Calculated properties

## Cu(acac) adsorbed on Al-terminated θ-CuAl2(001) precovered with 10.9 O per nm², 1.83 nm² cell, acac: acetylacetonate
r²SCAN+rVV10//rev-vdW-DF2 results
remark: the same calculation in rev-vdW-DF2 missed its lab check on clean surfaces; the surface itself rearranges; a bond is so stretched that an adsorbate may be little more than its pieces; the layer rearranges into a higher form than its reference, and a lower one may exist; an adsorbed state may be short-lived; the layer has a lower arrangement that the search missed
formation energy (against Cu(s), CH4(g), H2O(g) and H2(g)): 3.89 eV

## TiSi<sub>2</sub> [Cmcm], O hopping between interstitial positions
r²SCAN results
remark: not checked against measurements; reaching this path from the most stable site may cost more
migration barrier for diffusion along [001] (without zero-point energy): 0.69 eV
migration barrier for diffusion along [001] (with zero-point energy): 0.66 eV

## hydroxylated rutile-SnO<sub>2</sub>(110) carrying 4.7 terminal OH nm⁻² and 4.7 bridging OH nm⁻², reaction O-H* + InCl3 → O-InCl2* + HCl (first ligand exchange), 1.29 nm² simulation cell
HSE06-D3(BJ)//r²SCAN+rVV10 results
remark: not checked against measurements; sensitive to the slab's thickness
adsorption energy before reaction (negative if bound): -1.94 eV
reaction energy (from the separated reactants to the separated products, at the best site found): -0.72 eV

## dissociative attachment process e + WS<sub>2</sub> → S + WS⁻ in the gas phase
B2GP-PLYP-D3(BJ)//ωB97X-D3(BJ) results
remark: not checked against measurements; a ground state's spin is unsure; spin-contaminated
thermochemical threshold energy at 0 K: 3.96 eV

## monoclinic HfO2 [P21/c], interstitial Hf, charge -1, spin 1/2, about C1 symmetry, nucleus: Hf with 7 O at 2.08 to 2.32 Å and 1 Hf at 2.61 Å, 2.61 Å from the atom with the most spin
HSE results
remark: hardly checked against measurements for such a metal; the orbital term is left out, and may be large; the isotropic part lacks core polarization
isotropic ¹⁷⁷Hf hyperfine coupling a: -15.0 MHz
axial ¹⁷⁷Hf hyperfine coupling b (A∥ = a + 2b): 4.64 MHz

## PdCd [P4/mmm], r²SCAN geometry
r²SCAN + SOC results
mean Fermi velocity: 12.3 ×10⁵ m/s

## isolated neutral F–Zr atom pair, energetically lowest electronic state obtained
scalar-relativistic r²SCAN results
energy of the next electron configuration found above the lowest (0.15 Å apart): 0.65 eV
energy of the next electron configuration found above the lowest (0.25 Å apart): 0.71 eV
energy of the next electron configuration found above the lowest (0.3 Å apart): 0.25 eV
energy of the next electron configuration found above the lowest (0.35 Å apart): 0.74 eV
energy of the next electron configuration found above the lowest (0.4 Å apart): 0.67 eV
energy of the next electron configuration found above the lowest (0.45 Å apart): 0.52 eV

## bare TiN(100), reaction HBpin → C6H12BO2* + H* (by C-H scission, with the H going to the surface's N; HBpin = pinacolborane), 1.16 nm² cell, gas at 10 Pa
transition-state theory on optB88-vdW//r²SCAN+rVV10 results
remark: r2SCAN+rVV10 missed its lab check on sticking probabilities; with estimated vibrations
log10 of the rate constant of the reaction from the adsorbed state in s⁻¹ (250 °C): 0.2

## 2-atom W cluster on bare CoSi<sub>2</sub>(111), ending in a Si-Co-Si trilayer
r²SCAN+rVV10 results
remark: this method missed its lab check; reactions weren't searched for, so a lower one may exist
energy of a form that breaks surface bonds, relative to the lowest intact form: -1.50 eV

## the (001) surface of brookite (Pbca) TiO2, long axis a, with water at a chemical potential of -1.0 eV from a free molecule's energy at 0 K, lowest termination found
r²SCAN+rVV10 results
remark: not checked against measurements
water coverage: 6.0 H2O per nm²

## bare Cu(111) versus amorphous HfO2 with 6.7 OH per nm², initial uptake of MoO2Cl2 after the inhibitor butanethiol (100 Pa; a layer with a one-molecule gap in each cell wherever it stays), precursor at 10 Pa
transition-state theory on rev-vdW-DF2//r²SCAN+rVV10 (no better than guessing on published processes) results
remark: this method missed its lab check on sticking probabilities; first steps on ideal surfaces, not a film's selectivity; one patch of a glass that a learned potential made; the limits are for a further step that takes 1 s or no time; this approach missed its lab check on selectivity
lower limit of log10 of the uptake rate on Cu(111) over that on HfO2 (250 °C): -11.1
upper limit of log10 of the uptake rate on Cu(111) over that on HfO2 (250 °C): -0.5

## 2H-WS<sub>2</sub> [P6<sub>3</sub>/mmc], B-on-S substitution
r²SCAN+rVV10 with HSE06 band edges results
remark: not converged with the cell's size
transition level above valence band (0/-1): 0.28 eV
transition level below conduction band (0/-1): 1.30 eV

## amorphous In2O3, In atom (bonded to 5 O; 3.93 Å from the defect) at an O vacancy (charge 0; the missing O was bonded to 4 In; nearest metals In at 1.6 Å, In at 1.8 Å, In at 2.2 Å, In at 2.5 Å and In at 3.6 Å)
r²SCAN results
remark: such values missed their lab check, which had only other elements; a learned potential made the glass
quadrupole coupling C_Q of ¹¹⁵In: 318 MHz
field-gradient asymmetry η: 0.78

## monoclinic ZrO<sub>2</sub> [P2<sub>1</sub>/c], Re-on-Zr substitution, net spin moment: 0 μB for charge +3, 1 μB for charge +2
DD-r²SCAN results
remark: such values missed their lab check
emission width at 0 K (electron capture at charge +3): 0.56 eV

## gaseous WF4(OH)⁻, triplet, anion of: tetrafluoro(hydroxo)tungsten
ωB97X-D3(BJ) results
remark: a ground state's spin is unsure
shortest W-F distance (center to ligand): 1.910 Å
longest W-F distance (center to ligand): 2.025 Å
W-O distance: 1.909 Å
smallest F-W-F angle: 88 degrees
largest F-W-F angle: 179 degrees
smallest F-W-O angle: 82 degrees

## amorphous Al2O3 with 7.2 OH per nm², reaction O-H* + AlMe3 → O-AlMe2* + CH4 (AlMe3 = trimethylaluminium), 1.11 nm² cell
r²SCAN+rVV10 results
remark: one patch of a glass that a learned potential made; the slab has a lower form
length of the new Al-O bond in the product: 1.84 Å

## gaseous GaCl2Br, name: bromodichlorogallium
CCSD(T)//ωB97X-D3(BJ) results
vertical ionization energy: 11.34 eV

## Mo(110) with 3.6 Cl per nm² on its terrace, etch step *MoO2Cl + *Cl → MoO2Cl2(g) (the Mo is an adatom, and takes Cl from the terrace), 1.12 nm² cell
RPBE//r²SCAN+rVV10 results
remark: not checked against measurements
activation barrier: 0.58 eV
reverse barrier (from an intermediate): -0.03 eV
overall barrier (largest rise from any state to a later one, desorption included): 3.08 eV

## bare W(110), trimethoxy(propyl)silane adsorbed, 1.13 nm² cell
optB88-vdW//r²SCAN+rVV10 results
remark: not checked against measurements; the adsorbed molecule has a nearly broken bond
molecular adsorption energy (negative if bound): -2.00 eV

## ZrSi<sub>2</sub> [Cmcm]
r²SCAN results
lattice constant a: 3.688 Å
lattice constant b: 14.867 Å
lattice constant c: 3.666 Å
lab value: a = 3.698, b = 14.761, c = 3.665 Å (X-ray powder diffraction, on the paper's own axes)

## MoCl4 adsorbed on Si-terminated tetragonal MoSi2(112)
rev-vdW-DF2 results
remark: this method missed its lab check on binding energies
harmonic free energy of adsorption at 10 Pa (200 °C): -1.31 eV
harmonic free energy of adsorption at 10 Pa (300 °C): -1.03 eV
harmonic free energy of adsorption at 10 Pa (400 °C): -0.76 eV

## reaction Ru(cymene)(tmm)* → Ru(tmm)* + cymene* on Ru(0001), cymene: p-cymene, tmm: trimethylenemethane
harmonic transition-state theory on r²SCAN+rVV10//rev-vdW-DF2 results
remark: the same calculation in rev-vdW-DF2 missed its lab check on barriers; DFT didn't follow the whole path; the saddle is mainly another motion than the bond's breaking
log10 of the forward rate constant in s⁻¹ (200 °C): 4.2
log10 of the forward rate constant in s⁻¹ (300 °C): 5.7
log10 of the forward rate constant in s⁻¹ (400 °C): 6.7
log10 of the backward rate constant in s⁻¹ (300 °C, per site at unit coverages): -23.3
log10 of the reaction probability per collision from the gas (300 °C): 0.0

## second intermediate in the aqueous cleavage of the Si-Si bond of SiH2(OH)-Si(OH)3 (a cluster model of silicon) by HF, 3 further explicit waters, etchant at 1 mol/L, associative path; at this point: with the bond broken and a new group on the center
B3LYP-D4/C-PCM results
Si-Si distance (bond to the leaving group): 4.090 Å
Si-F distance (new bond): 1.638 Å
angle between the new bond and the bond to the leaving group: 92 degrees

## polar orthorhombic (Pca21) ZrO2 with Ce on 6.25% of the cation sites, (111) film at -3% biaxial strain, one quasi-random Zr30Ce2O64 cell, uniform polarization reversal with the polar and spacer layers swapping roles
DFT-LDA results
remark: the same calculation in r2SCAN+rVV10 missed its lab check; real films switch at far lower fields
intrinsic coercive field from the path's steepest slope (forward): 10.0 MV/cm
intrinsic coercive field from the path's steepest slope (backward): 10.0 MV/cm